Q: What does DFT (PBEsol) give for CsAu4P4 (cesium gold phosphide) [I-4m2, tetragonal]?
A: The heat of formation is -0.18 eV atom⁻¹.

Q: What does hybrid DFT (HSE06) give for SrMgGe2O6 [R3, rhombohedral]?
A: The heat of formation is -2.16 eV atom⁻¹.

Q: What does hybrid DFT (HSE06) give for Li5Cd2O4 (lithium cadmium oxide) [P2/c, monoclinic]?
A: The heat of formation is -1.54 eV atom⁻¹.

Task: estimate the DFT (r2SCAN) result for HoBeSiH [P4/nmm, tetragonal].
Answer: heat of formation -0.58 eV atom⁻¹

Task: estimate the DFT (r2SCAN) result for CeSi2 (cerium disilicide) [I41/amd, tetragonal].
Answer: heat of formation -0.68 eV atom⁻¹
Experiment gives CeSi2 (I41/amd) a formation enthalpy of -50 kcal/mol (298 K).

Q: What does hybrid DFT (HSE06) give for Bi(C2O4)(OH) [Pnma, orthorhombic]?
A: The heat of formation is -1.17 eV atom⁻¹.

Task: estimate the r2SCAN+rVV10 result for HgReO4 (mercurous perrhenate) [P-1, triclinic].
Answer: heat of formation -1.42 eV atom⁻¹

Task: estimate the DFT (PBEsol) result for ScAl2B4 (scandium aluminum boride) [Immm, orthorhombic].
Answer: heat of formation -0.45 eV atom⁻¹

Q: What does r2SCAN+rVV10 give for ThGeS [I4/mmm, tetragonal]?
A: The heat of formation is -1.61 eV atom⁻¹.

Q: What does DFT (r2SCAN) give for the Li-Pt-Ga compound Li2PtGa [P42/mmc, tetragonal] (no spin)?
A: The heat of formation is -0.69 eV atom⁻¹.

Q: What does DFT (r2SCAN) give for TaNS [R-3m, rhombohedral]?
A: The heat of formation is -1.23 eV atom⁻¹.

Q: What does DFT (r2SCAN) give for TiCoAs2 (titanium cobalt arsenide) [P-3m1, trigonal]?
A: The heat of formation is -0.62 eV atom⁻¹.

Task: estimate the r2SCAN+rVV10 result for MgWO4 (magnesium tungsten oxide) [Pbcn, orthorhombic].
Answer: heat of formation -2.64 eV atom⁻¹
Measurements on MgWO4 (P2/c) find a formation enthalpy of -1517 kJ/mol (298 K, Kubaschewski's thermochemical tables).

Task: estimate the DFT (r2SCAN) result for Ta4Ni3H (tantalum nickel hydride) [Amm2, orthorhombic].
Answer: heat of formation -0.17 eV atom⁻¹

Q: What does rev-vdW-DF2 give for Li3PbF6 [R3]?
A: The heat of formation is -2.64 eV atom⁻¹.

Q: What does DFT (r2SCAN) give for the Sc-Au compound Sc2Au [Pnma, orthorhombic]?
A: The heat of formation is -0.71 eV atom⁻¹.

Task: estimate the DFT (PBEsol) result for La4Ac2B2N7 [C2/m].
Answer: heat of formation -1.34 eV atom⁻¹

Q: What does r2SCAN+rVV10 give for RbBe2(BO3)F2 (rubidium beryllium fluoroborate) [R32, rhombohedral]?
A: The heat of formation is -3.07 eV atom⁻¹.

Task: estimate the DFT (r2SCAN) result for PdPt4PbGe (palladium platinum lead germanide) [P4/mmm, tetragonal].
Answer: heat of formation -0.32 eV atom⁻¹

Task: estimate the r2SCAN+rVV10 result for CaSc2I6 (calcium scandium iodide) [P312, trigonal].
Answer: heat of formation -1.44 eV atom⁻¹

Q: What does DFT (r2SCAN) give for the Zr-Mo-Pd compound Zr2MoPd [P4/mmm, tetragonal]?
A: The heat of formation is -0.41 eV atom⁻¹.

Task: estimate the DFT (r2SCAN) result for mullite-type Bi2Al4O9.
Answer: heat of formation -2.66 eV atom⁻¹

Task: estimate the DFT (r2SCAN) result for LiN (lithium nitride) [R-3m, rhombohedral].
Answer: heat of formation -0.30 eV atom⁻¹

Task: estimate the r2SCAN+rVV10 result for the Ca-Mg-Bi compound CaMg2Bi2 [P-3m1, trigonal].
Answer: heat of formation -0.70 eV atom⁻¹